crystal  symmetry  observed  functional  remark  result
CuFeF6  P2/c  -  r2SCAN+U  -  maximum local moment m$_{max}$ 4.02 μ_B; saturation magnetic polarisation J$_{s}$ 0.00 T; min(E$_{non}$-FM) − E$_{FM}$ -181 meV per magnetic atom
Ba2ScWO6  R-3m  -  r2SCAN+U  -  maximum local moment m$_{max}$ 0.43 μ_B; saturation magnetic polarisation J$_{s}$ 0.00 T; min(E$_{non}$-FM) − E$_{FM}$ -4 meV per magnetic atom
MnOF  P2$_{1}$/m  -  r2SCAN+rVV10  -  maximum local moment m$_{max}$ 3.24 μ_B; saturation magnetic polarisation J$_{s}$ 0.00 T; min(E$_{non}$-FM) − E$_{FM}$ -52 meV per magnetic atom
Li$_{4}$CoTeO$_{6}$  C2  -  r2SCAN+U  the magnetic order is undecided  maximum local moment m$_{max}$ 2.60 μ_B; saturation magnetic polarisation J$_{s}$ 0.31 T; min(E$_{non}$-FM) − E$_{FM}$ 0.0 meV per magnetic atom
MgMnNi2  Fm-3m  -  DFT-r2SCAN  -  maximum local moment m$_{max}$ 3.70 μ_B; saturation magnetic polarisation J$_{s}$ 1.13 T; magnitude of the spin polarization at the Fermi level 67 %; min(E$_{non}$-FM) − E$_{FM}$ 94 meV per magnetic atom
FrMnF3  R-3m  -  r2SCAN+U  -  maximum local moment m$_{max}$ 4.25 μ_B; saturation magnetic polarisation J$_{s}$ 0.00 T; min(E$_{non}$-FM) − E$_{FM}$ -15 meV per magnetic atom
ScCo$_{3}$B$_{2}$  P6/mmm  -  DFT-r2SCAN  -  maximum local moment m$_{max}$ 0.54 μ_B; magnitude of the spin polarization at the Fermi level 3 %
LiCoAl$_{2}$  P4/mmm  -  DFT-PBE  -  maximum local moment m$_{max}$ 0.59 μ_B; saturation magnetic polarisation J$_{s}$ 0.00 T; magnitude of the spin polarization at the Fermi level 0.0 %; min(E$_{non}$-FM) − E$_{FM}$ -2.1 meV per magnetic atom
CsCrSe$_{2}$  Fd-3m  -  DFT-PBE  -  maximum local moment m$_{max}$ 3.14 μ_B; saturation magnetic polarisation J$_{s}$ 0.33 T; min(E$_{non}$-FM) − E$_{FM}$ 44 meV per magnetic atom
FeIr$_{3}$  Pm-3m  -  DFT-r2SCAN  -  maximum local moment m$_{max}$ 3.21 μ_B; saturation magnetic polarisation J$_{s}$ 0.00 T; magnitude of the spin polarization at the Fermi level 0.0 %; min(E$_{non}$-FM) − E$_{FM}$ -53 meV per magnetic atom
GdFe$_{3}$NiB$_{4}$  Pmn2$_{1}$  -  DFT-r2SCAN  -  maximum local moment m$_{max}$ 7.00 μ_B; saturation magnetic polarisation J$_{s}$ 0.00 T; magnitude of the spin polarization at the Fermi level 0.0 %; min(E$_{non}$-FM) − E$_{FM}$ -26 meV per magnetic atom
VSiO$_{3}$  R3c  -  r2SCAN+U  -  maximum local moment m$_{max}$ 2.20 μ_B; saturation magnetic polarisation J$_{s}$ 0.00 T; min(E$_{non}$-FM) − E$_{FM}$ -12 meV per magnetic atom
BiMnO3  Pnma  BiMnO3 (monoclinic perovskite, C2): ordered moment 3.2 μB (for Mn, 20 K, neutron powder diffraction); BiMnO3 (perovskite): saturation moment per atom 0.72 μB  r2SCAN+U  -  maximum local moment m$_{max}$ 3.41 μ_B; saturation magnetic polarisation J$_{s}$ 0.77 T; min(E$_{non}$-FM) − E$_{FM}$ 22.3 meV per magnetic atom
Co3Se2S  Pmmn  -  DFT-r2SCAN  the magnetic order is undecided  maximum local moment m$_{max}$ 1.79 μ_B; saturation magnetic polarisation J$_{s}$ 0.24 T; magnitude of the spin polarization at the Fermi level 44 %
Rb$_{4}$ZnFe$_{2}$GeS$_{8}$  P2  -  DFT-r2SCAN  -  maximum local moment m$_{max}$ 3.35 μ_B; saturation magnetic polarisation J$_{s}$ 0.00 T; min(E$_{non}$-FM) − E$_{FM}$ -541 meV per magnetic atom
Ba$_{8}$Mn$_{13}$Pd$_{3}$O$_{40}$  P-1  -  r2SCAN+U  the magnetic order is undecided  maximum local moment m$_{max}$ 2.69 μ_B; saturation magnetic polarisation J$_{s}$ 0.21 T; min(E$_{non}$-FM) − E$_{FM}$ -52 meV per magnetic atom
LaMnAl  Imma  -  DFT-r2SCAN  -  maximum local moment m$_{max}$ 4.06 μ_B; saturation magnetic polarisation J$_{s}$ 0.00 T; magnitude of the spin polarization at the Fermi level 0.0 %; min(E$_{non}$-FM) − E$_{FM}$ -68 meV per magnetic atom
Li$_{2}$Mn$_{3}$CuP$_{3}$  P4/nmm  -  DFT-r2SCAN  -  maximum local moment m$_{max}$ 3.79 μ_B; saturation magnetic polarisation J$_{s}$ 0.00 T; magnitude of the spin polarization at the Fermi level 0.0 %; min(E$_{non}$-FM) − E$_{FM}$ -497 meV per magnetic atom
Ca2FeTaO6  P21/m  -  r2SCAN+U  -  maximum local moment m$_{max}$ 3.97 μ_B; saturation magnetic polarisation J$_{s}$ 0.00 T; min(E$_{non}$-FM) − E$_{FM}$ -97 meV per magnetic atom
FeTaV$_{2}$O$_{8}$  Cm  -  r2SCAN+U  -  maximum local moment m$_{max}$ 3.90 μ_B; saturation magnetic polarisation J$_{s}$ 0.00 T; min(E$_{non}$-FM) − E$_{FM}$ -28 meV per magnetic atom
KCrF$_{4}$  Cmc2$_{1}$  -  DFT-PBE  -  maximum local moment m$_{max}$ 2.29 μ_B; saturation magnetic polarisation J$_{s}$ 0.00 T; min(E$_{non}$-FM) − E$_{FM}$ -26 meV per magnetic atom
spinel Fe$_{2}$GeO$_{4}$  -  ordered moment 4.05 μB (for Fe, the largest amplitude of a modulated moment, at 1.8 K, by neutron diffraction, on a powder)  DFT-r2SCAN  -  maximum local moment m$_{max}$ 3.46 μ_B; saturation magnetic polarisation J$_{s}$ 1.27 T; magnitude of the spin polarization at the Fermi level 99 %
K2FeSe2  Ibam  -  r2SCAN+rVV10  -  maximum local moment m$_{max}$ 3.35 μ_B; saturation magnetic polarisation J$_{s}$ 0.00 T; min(E$_{non}$-FM) − E$_{FM}$ -2 meV per magnetic atom
MoOF$_{2}$  Cc  -  r2SCAN+U  -  maximum local moment m$_{max}$ 1.07 μ_B; saturation magnetic polarisation J$_{s}$ 0.00 T; min(E$_{non}$-FM) − E$_{FM}$ -4 meV per magnetic atom
V$_{3}$O$_{2}$F$_{4}$  Pmn2$_{1}$  -  r2SCAN+rVV10  -  maximum local moment m$_{max}$ 1.81 μ_B; saturation magnetic polarisation J$_{s}$ 0.81 T; min(E$_{non}$-FM) − E$_{FM}$ 6 meV per magnetic atom
Cs$_{3}$FeO$_{3}$  P-62m  -  DFT-r2SCAN  -  maximum local moment m$_{max}$ 3.40 μ_B; saturation magnetic polarisation J$_{s}$ 0.34 T
NaLi(O$_{2}$)$_{2}$  C2  -  DFT-r2SCAN  the magnetic order is undecided  maximum local moment m$_{max}$ 0.33 μ_B; saturation magnetic polarisation J$_{s}$ 0.34 T; min(E$_{non}$-FM) − E$_{FM}$ 0.0 meV per magnetic atom
Na2CrSe2  Cmc21  -  DFT-PBE  -  maximum local moment m$_{max}$ 3.38 μ_B; saturation magnetic polarisation J$_{s}$ 0.00 T; min(E$_{non}$-FM) − E$_{FM}$ -11 meV per magnetic atom
MnFeCo  P4/nmm  -  DFT-r2SCAN  the magnetic order is undecided  maximum local moment m$_{max}$ 3.47 μ_B; saturation magnetic polarisation J$_{s}$ 0.00 T; magnitude of the spin polarization at the Fermi level 0.0 %; min(E$_{non}$-FM) − E$_{FM}$ -9 meV per magnetic atom
Fe2(SO4)3  R-3  Fe2(SO4)3 (monoclinic, P21/c): ordered moment 4.52 μB (for Fe, 4.2 K, both Fe sites constrained equal, powder neutron diffraction)  r2SCAN+U  -  maximum local moment m$_{max}$ 4.08 μ_B; saturation magnetic polarisation J$_{s}$ 0.00 T; min(E$_{non}$-FM) − E$_{FM}$ -18 meV per magnetic atom
Fe$_{2}$O$_{3}$  Cm  Fe2O3 (hematite, R-3c): ordered moment 4.9 μB (for Fe, bulk)  DFT-r2SCAN  -  maximum local moment m$_{max}$ 3.76 μ_B
La$_{2}$GdNi$_{6}$  P-3m1  -  DFT-r2SCAN  -  maximum local moment m$_{max}$ 7.09 μ_B; saturation magnetic polarisation J$_{s}$ 0.58 T; magnitude of the spin polarization at the Fermi level 1 %; min(E$_{non}$-FM) − E$_{FM}$ 0.0 meV per magnetic atom